compound, space group, case, method, remark, result, measured
TaRuBa2O6, P4/mmm, -, DFT-PBEsol, -, density 8.259 g/cm³; mean distance to the nearest neighbour 2.145 Å; lattice constant a 4.043 Å; lattice constant c 8.030 Å; mean distance from the Ru site to its 6 nearest neighbours 2.033 Å, -
rock salt BaSe, Fm-3m, -, DFT-r2SCAN, -, density 4.835 g/cm³; mean distance to the nearest neighbour 3.336 Å; lattice constant a 6.673 Å; mean distance from the Se site to its 6 nearest neighbours 3.336 Å, "density = 5.02 g/cm³ (B1), a = 6.6 Å"
In4PAs2Sb, Cm, -, DFT-PBEsol, -, density 5.450 g/cm³; mean distance to the nearest neighbour 2.616 Å; lattice constant a 14.42 Å; lattice constant b 4.345 Å; lattice constant c 7.526 Å; β of the conventional cell 100.1 °, -
NiMnCoFe, Pmmm, -, DFT-PBEsol, -, density 9.144 g/cm³; mean distance to the nearest neighbour 2.442 Å; lattice constant a 3.452 Å; lattice constant b 3.454 Å; lattice constant c 3.479 Å; mean distance from the Mn site to its 12 nearest neighbours 2.448 Å, -
HfC, P63mc, -, DFT-PBEsol, -, density 11.17 g/cm³; mean distance to the nearest neighbour 2.172 Å; lattice constant a 3.768 Å; lattice constant c 9.215 Å; mean distance from the Hf site to its 4 nearest neighbours 2.203 Å, "HfC (cubic, Fm-3m): density = 12.7 g/cm³"
ordered Sn0.625Ge0.375, Cm, "ordered, space group Cm, 38% unlike pairs", DFT-r2SCAN, -, density 5.536 g/cm³; mean distance to the nearest neighbour 2.650 Å; lattice constant a 16.35 Å; lattice constant b 4.403 Å; lattice constant c 7.626 Å; β of the conventional cell 117.5 °, -
Mo2Nb2S7Se, P3m1, -, PBE+D3(BJ), -, density 5.174 g/cm³; mean distance to the nearest neighbour 2.443 Å; lattice constant a 3.237 Å; lattice constant c 24.10 Å; mean distance from the Nb site to its 6 nearest neighbours 2.478 Å, -
Al4W, I4/m, (100) in-plane biaxial strain of -1.2%, DFT-PBE, "doubtful: the cells may differ in a second way, such as a distortion that only some of them made, so their differences needn't come from the stated change", density 6.282 g/cm³; mean distance to the nearest neighbour 2.666 Å; shortest distance from Al to its first shell of neighbours 2.624 Å; longest distance from Al to its first shell of neighbours 3.112 Å; strain normal to the (100) plane 2.165 %, unstrained Al4W (Cm): density = 6.04 g/cm³ (X-ray)
Ti2Au3In3, Amm2, -, DFT-PBEsol, -, density 11.73 g/cm³; mean distance to the nearest neighbour 2.841 Å; lattice constant a 4.720 Å; lattice constant b 6.108 Å; lattice constant c 10.12 Å; mean distance from the Ti site to its 12 nearest neighbours 2.947 Å, -
ZnCsBr3, P6_3/mmc, -, DFT-PBEsol, -, density 4.719 g/cm³; mean distance to the nearest neighbour 2.836 Å; lattice constant a 7.496 Å; lattice constant c 6.335 Å; mean distance from the Zn site to its 6 nearest neighbours 2.607 Å, -
Pb2HfTiO6, R3m, -, DFT-PBEsol, -, density 9.298 g/cm³; mean distance to the nearest neighbour 2.060 Å; lattice constant a 5.687 Å; lattice constant c 14.09 Å; shortest distance from Pb to another atom 2.464 Å, -
VW3Si5, Imm2, -, DFT-PBE, -, density 9.834 g/cm³; mean distance to the nearest neighbour 2.626 Å; lattice constant a 3.228 Å; lattice constant b 9.661 Å; lattice constant c 8.045 Å; mean distance from the V site to its 10 nearest neighbours 2.660 Å, -
ordered Ta0.6Nb0.4P, Cm, -, DFT-PBEsol, -, density 9.466 g/cm³; mean distance to the nearest neighbour 2.518 Å; lattice constant a 14.44 Å; lattice constant b 3.283 Å; lattice constant c 6.587 Å; β of the conventional cell 97.06 °, -
ordered Hg0.5Cd0.5Te, R3m, -, DFT-r2SCAN, -, density 6.669 g/cm³; mean distance to the nearest neighbour 2.841 Å; lattice constant a 4.646 Å; lattice constant c 22.71 Å; mean distance from the Cd site to its 4 nearest neighbours 2.840 Å, -
NaAuBr2, R-3m, -, DFT-r2SCAN, -, density 6.260 g/cm³; mean distance to the nearest neighbour 2.916 Å; lattice constant a 4.239 Å; lattice constant c 19.42 Å; mean distance from the Na site to its 6 nearest neighbours 2.971 Å, -
AlCu2Co, Cmmm, -, DFT-PBE, -, density 7.175 g/cm³; mean distance to the nearest neighbour 2.538 Å; lattice constant a 5.077 Å; lattice constant b 7.403 Å; lattice constant c 2.623 Å; mean distance from the Co site to its 12 nearest neighbours 2.593 Å, -